First-principles data

With HISS, we obtain for CoNi3 [No. 139] a maximum atom-resolved spin moment of 2.278 μB. Measurements on CoNi3 (Fm-3m) find an ordered moment of 1.9 μB (for Co, neutron diffraction).

With SevenNet-0 (machine-learned potential), we obtain for NiPd3Si4 [No. 107] a cell volume per atom of 14 A^3/atom.

With DFT (PBEsol), we obtain for an Ag5Cu(010) slab [No. 8] (4.2 Å thin film) (remark: doubtful) a density of electronic states g(E) within roughly 0.2 eV on either side of the Fermi level of 0.238 states/eV per atom.

Calculations on a neutral S vacancy (V_{S}) (site 6 of 6) in MgCd4HgS6 [No. 8] (periodic cell with 36 atoms) with HSE06 hybrid DFT yield a calculated widest gap in the density of states around E_F of 2.171 eV and a calculated energy separation between the highest filled and lowest empty states of 2.171 eV.

With sX-LDA, we obtain for a sheet of Hf2Pt2S3Se5 [Cm] (1 layer) a calculated band gap E_g of 0.9 eV.

With r2SCAN meta-GGA, we obtain for the (10-10) surface of BaO [P63/mmc] (11.7 Å film) a VBM depth below vacuum of 2.9 eV. Experiment gives BaO (Fm-3m) an ionisation energy of 5 eV (photoemission threshold).

Calculations on Y3AgZn2 [No. 123] with r2SCAN meta-GGA yield a density of electronic states g(E) within roughly 0.4 eV on either side of the Fermi level of 0.725 states/eV per atom.

Calculations on a Cu2HgSiS3Se(010) slab [No. 8] (7.8 Å thin film) with r2SCAN+D3(BJ) yield an E_surf of 0.7 J/m^2.

Calculations on Ni5Ga2Sb [I4/mmm] with DFT (PBEsol) yield a compression modulus of 182 GPa.

Calculations on the (110) surface of ZrRh5Al4 [P4/mmm] (8.4 Å film) with r2SCAN meta-GGA yield an E_surf of 2.1 J/m^2.

Calculations on black P [Cmce] with HSE06+D3(BJ) (remark: doubtful) yield a calculated band gap E_g of 0.4 eV. As measured, P (Cmce) has a band gap of 0.28 eV (black phosphorus (orthorhombic, layered), 12 K, FTIR reflectivity).

With HSE06 hybrid DFT, we obtain for a Se atom occupying an As lattice site (Se_{As}) in Sr4As2Te [No. 141] (1/8 substitution) a calculated widest gap in the density of states around E_F of 1.630 eV and a calculated energy separation between the highest filled and lowest empty states of 0.000 eV.

With DFT (PBEsol), we obtain for Ag8CuIn5 [No. 156] an a of 3.040 angstrom and a unit-cell edge length c of 33.15 angstrom.

Calculations on Ba2UMnS5O [No. 107] with DFT (PBEsol) yield an E_form of -1.7 eV per atom.

Calculations on a neutral native O interstitial (O_{i}) in LiOH [No. 129] (48-atom host supercell, chemical potentials taken from the elemental phases) with SevenNet-l3i5+D3(BJ) (machine-learned potential) yield an E_form of 1.2 eV.

With DFT-LDA, we obtain for GaAl2B2As5 [No. 160] a calculated widest gap in the density of states around E_F of 0.279 eV and a calculated energy separation between the highest filled and lowest empty states of 0.279 eV.

Calculations on a neutral native Ni interstitial (Ni_{i}) in NiZnAs [No. 129] (24-atom host supercell, chemical potentials taken from the elemental phases) with r2SCAN+rVV10 yield an E_form of 0.5 eV.

With DFT-LDA, we obtain for a V2Al3(001) slab [No. 213] (6.6 Å thin film) a workfunction of 4.1 eV.

With HSE06 hybrid DFT, we obtain for a neutral H interstitial in SrNiTeO6 [P312] (27-atom cell) a calculated widest gap in the density of states around E_F of 2.511 eV, a calculated energy separation between the highest filled and lowest empty states of 2.511 eV, a net spin magnetisation per cell of 1 μB and a maximum atom-resolved spin moment of 0.888 μB.

With r2SCAN meta-GGA, we obtain for a Ru atom occupying a Fe lattice site (Ru_{Fe}) (14-fold site) in ZrFe3Ge2 [No. 194] (1/18 substitution) an a of 4.018 angstrom, a unit-cell edge length c of 12.61 angstrom, a doped-site bond distance d_avg, averaged over the 14 nearest neighbours of 2.728 angstrom and a per-atom volume change ΔV/V_0 of 0.775 %.

With HSE06 hybrid DFT, we obtain for an ordered TaW0.5Mo0.5P2(11-20) slab [No. 187] (4.9 Å thin film) a workfunction of 4.6 eV.

With PBE0, we obtain for InCuFe2Se4 [No. 121] a calculated widest gap in the density of states around E_F of 2.497 eV, a calculated energy separation between the highest filled and lowest empty states of 2.497 eV and a maximum atom-resolved spin moment of 3.564 μB.

With HSE06 hybrid DFT, we obtain for a neutral Ga-on-Nb antisite (Ga_{Nb}) in NbZn2Ga [No. 123] (periodic cell with 32 atoms) a density of electronic states g(E) within roughly 0.4 eV on either side of the Fermi level of 0.181 states/eV per atom.

With DFT (PBEsol), we obtain for the (11-20) surface of V2CGe [P63/mmc] (7.4 Å film) a density of electronic states g(E) within roughly 0.2 eV on either side of the Fermi level of 0.852 states/eV per atom.